Compound & Symmetry & System & experimental value & Theory & Mean atomic volume [Å³ per atom] \\
\hline
D03 Mn$_{3}$Si & - & - & volume 11.71 Å³/atom (diffraction) & HSE06 & 10.8 \\
CuAl2-type AgIn$_{2}$ & - & biaxially strained by -1.5% in the (110) plane & unstrained AgIn2 (I4/mcm): volume 22.17 Å³/atom (diffraction) & TM & 21.4 \\
tetragonal AuAg$_{4}$ & I4/m & at a pressure of 10 GPa & - & mBEEF & 16.0 \\
TaRuCoMg & F-43m & - & - & r2SCAN+rVV10 & 14.1 \\
orthorhombic Sc$_{4}$PAs$_{3}$ & Cmmm & uniaxial strain ε = +1.5% along [010] & - & PET-OMat-S (machine-learned potential) & 20.4 \\
hexagonal Mn$_{2}$N & P6$_{3}$/mmc & at a pressure of 2 GPa & - & TM & 8.6 \\
MgHg2Te3 & Cmc21 & - & - & CAM-B3LYP & 34.9 \\
tetragonal GaP & I4mm & - & GaP (F-43m): volume 20.24 Å³/atom (diffraction) & HISS & 17.7 \\
rhombohedral Cd$_{3}$ZnSe$_{4}$ & R3m & at a pressure of 1 GPa & - & Stillinger-Weber (force field) & 25.9 \\
tetragonal PdNi$_{2}$ZnCd$_{2}$ & I4mm & - & - & HSE06 & 14.6 \\
cubic CsSrIrH$_{6}$ & F$\bar{4}$3m & - & - & AM05+SOC & 15.0 \\
Mo2 S1 Se1 Te2 & #160 & under biaxial strain of +2.4% in the (0001) plane & - & rVV10 & 23.6 \\